Computed values

crystal & symmetry & system & theory & result & observed \\
\hline
GaIn2P3 & I-4m2 & - & DFT (PBE) & elastic stiffness c33 98.52 GPa; elastic stiffness c44 46.56 GPa; Poisson's ratio (Voigt–Reuss–Hill average) 0.263; empirical Vickers hardness estimate 5.451 GPa; longitudinal wave velocity of the polycrystalline aggregate 5.032 km s⁻¹; vt (polycrystal) 2.854 km s⁻¹ & - \\
wurtzite GaP & P63mc & - & r2SCAN meta-GGA & elastic stiffness c33 198.8 GPa; elastic stiffness c44 45.28 GPa; Poisson's ratio (Voigt–Reuss–Hill average) 0.246; empirical Vickers hardness estimate 8.350 GPa; longitudinal wave velocity of the polycrystalline aggregate 6.350 km s⁻¹; vt (polycrystal) 3.687 km s⁻¹ & GaP (F-43m): Poisson's ratio = 0.31 (single crystal), Knoop hardness = 9.5 GPa, longitudinal speed of sound = 6.32 km/s (298 K), transverse speed of sound = 3.75 km/s \\
Ga2SeS & P63mc & - & PBE+D3(BJ) & elastic stiffness c33 38.33 GPa; elastic stiffness c44 9.61 GPa; Poisson's ratio (Voigt–Reuss–Hill average) 0.240 & - \\
wurtzite AlAs & P63mc & - & DFT (PBE) & elastic stiffness c33 141.2 GPa; elastic stiffness c44 31.76 GPa & - \\
CuBrI & P-4m2 & - & DFT-LDA & elastic stiffness c33 35.78 GPa; elastic stiffness c44 12.95 GPa & - \\
AlGaBAs3 & P3m1 & - & DFT (PBE) & elastic stiffness c33 182.6 GPa; elastic stiffness c44 43.77 GPa; Poisson's ratio (Voigt–Reuss–Hill average) 0.234; empirical Vickers hardness estimate 7.329 GPa; longitudinal wave velocity of the polycrystalline aggregate 5.557 km s⁻¹; vt (polycrystal) 3.276 km s⁻¹ & - \\
AlInB2N4 & P3m1 & - & DFT (PBEsol) & elastic stiffness c33 610.6 GPa; elastic stiffness c44 83.62 GPa; Poisson's ratio (Voigt–Reuss–Hill average) 0.344; longitudinal wave velocity of the polycrystalline aggregate 8.001 km s⁻¹; vt (polycrystal) 3.900 km s⁻¹; elastic Debye temperature θD 621.8 K & - \\
Pb3SeTe2 & P-6m2 & lattice fixed to that of Ca3SeTe2 & DFT (PBEsol) & elastic stiffness c33 106.1 GPa; elastic stiffness c44 45.61 GPa & - \\
MoReO6 & P4/mmm & - & DFT-LDA & elastic stiffness c33 670.6 GPa; elastic stiffness c44 67.91 GPa; Poisson's ratio (Voigt–Reuss–Hill average) 0.283; longitudinal wave velocity of the polycrystalline aggregate 8.458 km s⁻¹; vt (polycrystal) 4.656 km s⁻¹; elastic Debye temperature θD 655.3 K & - \\
MoTaS4 & P-6m2 & - & PBE+D3(BJ) & elastic stiffness c33 68.45 GPa; elastic stiffness c44 13.62 GPa & - \\
stishovite (SiO2) & P42/mnm & under an applied pressure of 5 GPa & DFT (PBEsol) & elastic stiffness c33 744.0 GPa; elastic stiffness c44 251.6 GPa & SiO2 (stishovite (rutile structure), P42/mnm) at ambient pressure: C33 = 776 GPa (298 K), C44 = 252 GPa (298 K) \\
ZrS2 & I-42d & - & DFT (PBEsol) & elastic stiffness c33 23.17 GPa; elastic stiffness c44 6.78 GPa; Poisson's ratio (Voigt–Reuss–Hill average) 0.248; longitudinal wave velocity of the polycrystalline aggregate 2.224 km s⁻¹; vt (polycrystal) 1.288 km s⁻¹; elastic Debye temperature θD 138.3 K & - \\
Au2Li7N3 & R-3m & - & DFT (PBE) & elastic stiffness c33 269.4 GPa; elastic stiffness c44 23.25 GPa & - \\
trigonal Te & P3121 & - & DFT (PBE) & elastic stiffness c33 63.09 GPa; elastic stiffness c44 28.97 GPa; Poisson's ratio (Voigt–Reuss–Hill average) 0.214; longitudinal wave velocity of the polycrystalline aggregate 2.581 km s⁻¹; vt (polycrystal) 1.557 km s⁻¹; elastic Debye temperature θD 156.6 K & C33 = 71.7 GPa (single crystal), C44 = 31.2 GPa (trigonal, single crystal, constant electric field), Poisson's ratio = 0.33 (hexagonal), longitudinal speed of sound = 2610 m/s (hexagonal, 293 K), transverse speed of sound = 1.41 km/s (polycrystal, 98% dense, ultrasonic pulse-echo), Debye temperature = 153 K (low-temperature value) \\
CaNbO2S & P4/mmm & on the lattice of SrNbO2S & DFT-LDA & elastic stiffness c33 239.2 GPa; elastic stiffness c44 20.03 GPa; Poisson's ratio (Voigt–Reuss–Hill average) 0.321 & - \\
SnO2 & R32 & - & DFT (PBE) & elastic stiffness c33 76.13 GPa; elastic stiffness c44 10.46 GPa; Poisson's ratio (Voigt–Reuss–Hill average) 0.391; longitudinal wave velocity of the polycrystalline aggregate 3.139 km s⁻¹; vt (polycrystal) 1.330 km s⁻¹; elastic Debye temperature θD 149.2 K & SnO2 (P42/mnm): Poisson's ratio = 0.29 (single crystal, Voigt-Reuss-Hill average of ultrasonic elastic constants); SnO2 (cassiterite, P42/mnm): transverse speed of sound = 3.4 km/s; SnO2 (rutile, P42/mnm): longitudinal speed of sound = 6.91 km/s (polycrystal), Debye temperature = 563 K \\